KH3F4 in R-3c, #167, +4.5% axial strain in the [1-100] direction; PBE (remark: doubtful); hole mass (harmonic mean over directions) 8.974 m_e
RbBr3 (rubidium tribromide) in I4/mmm, #139; PBEsol; lattice constant a 4.384 Å; lattice constant c 13.27 Å; density 4.234 g/cm³; mean distance to the nearest neighbour 3.100 Å
VI2 (vanadium(II) iodide) in P-3m1, #164; r2SCAN (remark: doubtful); mean electron mass 1.17 electron masses
karelianite (vanadium trioxide), -1.2% axial strain in the [0001] direction; r2SCAN+rVV10 (remark: doubtful); density of states within about 0.2 eV of the Fermi level 0.610 states/eV per atom; spin polarisation near the Fermi level 88.00 %
orthorhombic vanadia in Pmmn, #59, at a pressure of 2 GPa; r2SCAN+D3(BJ)-ATM; lowest optical phonon at the zone centre (negative if imaginary) 62.13 cm⁻¹; mean electronic relative permittivity 5.389; long-wavelength refractive index (mean over directions) 2.321 [measured: V2O5 (Pmmn) at ambient pressure: electronic permittivity 4, refractive index 2.42]
ScInNb2S4Se4, nanosheet; r2SCAN (remark: doubtful); electron affinity 5.63 eV
Al2B4N3As3 in Amm2, on the lattice of Al2B4N3P3; LAK; mean electron mass 0.59 electron masses
BiSbTe3 in R3m, +0.75% uniaxial strain along [1-100]; PBE+D3(BJ); mean transverse strain -0.239 %
ordered HgS0.5Se0.5 in P3m1, #156; HSE06+D3(BJ) (remark: doubtful: it includes the strain energy of another functional's geometry); energy relative to the Pmc21 order 4.709 meV/atom
Zn3Te2S in Cmc2_1, #36; PBEsol; energy of formation -0.51 eV per atom
Sc6InSnC2 in Fm-3m, +2% uniaxial strain along [110]; MACE-MPA-0 (machine-learned potential); volume 18.8 Å³ per atom
InGaAsSb in Pmm2; r2SCAN; volume 28.7 Å³ per atom
HgMnSe2 in P3m1, #156; r2SCAN; largest spin moment on one atom 4.415 μB
PbSiGe2 in Pmm2, #25, uniaxially strained by +1.6% along [100], zero transverse strain; PBEsol; mean distance to the nearest neighbour 2.532 Å; shortest distance from Si to its first shell of neighbours 2.484 Å; longest distance from Si to its first shell of neighbours 2.646 Å
Au5Sb in R32, #155; PBEsol; density of states within about 0.2 eV of the Fermi level 0.284 states/eV per atom
ordered Mg0.5Zn0.5O in R-3m, #166, -1% axial strain in the [0001] direction; HSEsol; calculated band gap 4.07 eV [measured: Mg0.5Zn0.5O (alloy): band gap 4.5 eV (film, metastable solid solution)]
TaSn in P63/mmc; PET-OMAD-S (machine-learned potential); lowest optical phonon at the zone centre (negative if imaginary) -74.06 cm⁻¹
Lu3Ni7B2 in P6_3/mmc, #194; PBE; calculated gap between filled and empty bands at the mesh's k-points, which can be wider than the band gap (0 if under 0.1 eV) 0.00 eV
hcp elemental iron in P6_3/mmc, #194; PBEsol; density of states within about 0.2 eV of the Fermi level 1.191 states/eV per atom
Ge5Si in P3m1, #156, biaxial ε_∥ = -2%, (0001) plane; PBEsol; strain normal to the (0001) plane 0.828 %
RuPt2 in Immm; PBE; density of states within about 0.2 eV of the Fermi level 1.605 states/eV per atom; mean Fermi velocity 3.357 10⁵ m/s
Co4N (tetracobalt nitride) in Pm-3m, #221, fixed Mn4N cell; LDA; density of states at the Fermi level 1.563 states/eV per atom; spin polarisation near the Fermi level -80.38 %; largest spin moment on one atom 1.851 μB [measured: Co4N (Pm-3m): ordered moment 1.75 μB (film, for Co, 17 K, polarised neutron reflectivity at 0.5 T)]
LaSb (lanthanum monoantimonide) in Fm-3m, #225, fixed YSb cell; PBEsol; mean distance to the nearest neighbour 3.059 Å; mean distance from the La site to its 6 nearest neighbours 3.059 Å
ordered In0.75Ga0.25N in Pm, #6, biaxial ε_∥ = +1%, (001) plane; r2SCAN; calculated band gap 0.31 eV